{"formula": "Li11TiSb5", "sg": "Cm, No. 8", "xc": "HSE06", "calculated Eg (direct) [eV]": 0.84, "calculated E_gap with SO coupling [eV]": 0.56}
{"formula": "Ga2SiO5", "sg": "Pnnm, No. 58", "xc": "HSE06", "calculated Eg (direct) [eV]": 5.41, "ρ [g/cm3]": 4.40, "energy above the lowest-energy combination of other phases [meV/atom]": 17}
{"formula": "scheelite-type ZrSiO4", "experiment": "ZrSiO4 (body-centred tetragonal, I41/amd): band gap = 6.5 eV (approximate experimental value)", "xc": "HSE06", "calculated Eg (direct) [eV]": 6.08, "calculated E_gap with SO coupling [eV]": 5.97}
{"formula": "Li2MnCrO4", "sg": "C2/m, No. 12", "xc": "HSE06", "calculated Eg (direct) [eV]": 2.77}
{"formula": "SiAsSe", "sg": "Pnna, No. 52", "xc": "HSE06+D3", "calculated Eg (direct) [eV]": 2.80, "ρ [g/cm3]": 4.39, "energy above the lowest-energy combination of other phases [meV/atom]": -5}
{"formula": "Cu5O2(AsO4)2", "sg": "P-1", "xc": "r²SCAN+U", "calculated Eg (direct) [eV]": 1.77, "calculated E_gap with SO coupling [eV]": 1.64}
{"formula": "Tl2Hg3Te4", "sg": "C2/c, No. 15", "experiment": "optical gap = 0.9 eV (at an unstated temperature)", "xc": "HSE06", "calculated Eg (direct) [eV]": 1.31}
{"formula": "Sr4BiNTe", "sg": "I4mm", "xc": "HSE06", "calculated Eg (direct) [eV]": 1.61}
{"formula": "Na2BeSnS4", "sg": "I-4, No. 82", "xc": "HSE06", "calculated Eg (direct) [eV]": 3.53, "ρ [g/cm3]": 2.77, "energy above the lowest-energy combination of other phases [meV/atom]": 22}
{"formula": "Cd4OF6", "sg": "P4_2/nmc, No. 137", "xc": "HSE06", "calculated Eg (direct) [eV]": 3.72, "calculated E_gap with SO coupling [eV]": 3.69}
{"formula": "B1 YN", "experiment": "smallest direct gap = 1.45 eV (powder, optical absorption edge), band gap = 1.5 eV, density = 5.887 g/cm³ (X-ray)", "xc": "HSE06", "calculated Eg (direct) [eV]": 1.54, "calculated E_gap with SO coupling [eV]": 1.06, "ρ [g/cm3]": 5.87, "energy above the lowest-energy combination of other phases [meV/atom]": -306}
{"formula": "LuYO2(O2)", "sg": "Cm, No. 8", "xc": "HSE06", "calculated Eg (direct) [eV]": 5.93, "calculated E_gap with SO coupling [eV]": 5.82}
{"formula": "MgP4", "sg": "P2_1/c, No. 14", "xc": "HSE06", "calculated Eg (direct) [eV]": 1.29}
{"formula": "YZn2SbO6", "sg": "R3, No. 146", "xc": "r2SCAN", "calculated Eg (direct) [eV]": 2.85}
{"formula": "CuMg2AlTe4", "sg": "I-42m, No. 121", "xc": "HSE06", "calculated Eg (direct) [eV]": 2.54}
{"formula": "Er2SiBr2", "sg": "P-3m1, No. 164", "xc": "HSE06+D3", "remark": "4f levels left out", "calculated Eg (direct) [eV]": 0.70}
{"formula": "Au2TeS", "sg": "Cm", "xc": "HSE06", "calculated Eg (direct) [eV]": 1.52}
{"formula": "RbK2GdV2O8", "sg": "P-3m1, No. 164", "xc": "r²SCAN+U", "calculated Eg (direct) [eV]": 3.87, "calculated E_gap with SO coupling [eV]": 3.78}
{"formula": "ZnO", "sg": "F-43m", "experiment": "band gap = 3.27 eV (zinc blende)", "xc": "HSE06", "calculated Eg (direct) [eV]": 2.41}
{"formula": "Ca2PbGeN4", "sg": "Pmn21", "xc": "HSE06", "calculated Eg (direct) [eV]": 1.38}
{"formula": "CuIn3Sb2Te2", "sg": "P-4m2, No. 115", "xc": "HSEsol", "calculated Eg (direct) [eV]": 0.56, "calculated E_gap with SO coupling [eV]": 0.32, "ρ [g/cm3]": 5.94, "energy above the lowest-energy combination of other phases [meV/atom]": 10}
{"formula": "Mg3CdS4", "sg": "P-43m, No. 215", "xc": "HSE06", "calculated Eg (direct) [eV]": 3.77, "calculated E_gap with SO coupling [eV]": 3.74}
{"formula": "BaY2Se4", "sg": "Pnma, No. 62", "xc": "HSE06", "calculated Eg (direct) [eV]": 2.16}
{"formula": "PbSnS3", "sg": "Pnma", "experiment": "band gap = 1.05 eV (orthorhombic), density = 5.96 g/cm³ (orthorhombic)", "xc": "HSE06+D3", "calculated Eg (direct) [eV]": 1.50, "calculated E_gap with SO coupling [eV]": 1.41, "ρ [g/cm3]": 6.30, "energy above the lowest-energy combination of other phases [meV/atom]": -24}